{"formula": "AgCu2AsS4", "sg": "No. 82", "xc": "r²SCAN+rVV10", "magnetic moment [μB/atom]": 0.00}
{"formula": "Sr2ZnTl2Sn", "sg": "No. 156", "xc": "r²SCAN", "magnetic moment [μB/atom]": 0.00}
{"formula": "Ni7Mn23O40", "sg": "P-1", "xc": "r²SCAN+U", "magnetic moment [μB/atom]": 1.16}
{"formula": "Ag3RhHfO5", "sg": "No. 7", "xc": "r²SCAN", "magnetic moment [μB/atom]": 0.00}
{"formula": "NiInC", "sg": "No. 139", "xc": "r²SCAN", "magnetic moment [μB/atom]": 0.00}
{"formula": "BiInNbTe5", "sg": "No. 11", "xc": "r²SCAN+rVV10", "remark": "the magnetic order is undecided", "magnetic moment [μB/atom]": 0.00}
{"formula": "pentahydrite (MgSO4·5H2O)", "xc": "r²SCAN+rVV10", "magnetic moment [μB/atom]": 0.00}
{"formula": "Li5Fe4Co2As6", "sg": "No. 3", "xc": "r²SCAN", "magnetic moment [μB/atom]": 0.00}
{"formula": "KLaSi", "sg": "Cmcm", "xc": "r²SCAN", "remark": "the magnetic order is undecided", "magnetic moment [μB/atom]": 0.05}
{"formula": "Mg3NbO5", "sg": "No. 2", "xc": "r²SCAN", "magnetic moment [μB/atom]": 0.00}
{"formula": "LaMnSbTe", "sg": "No. 59", "xc": "r²SCAN+rVV10", "magnetic moment [μB/atom]": 0.00}
{"formula": "cuprous ferrite", "sg": "No. 119", "xc": "HSE", "magnetic moment [μB/atom]": 0.00, "expt.": "CuFeO2 (delafossite, rhombohedral, R-3m): saturation moment per atom = 1.25 μB (powder, in a saturating field, 8 K, pulsed-field magnetization)"}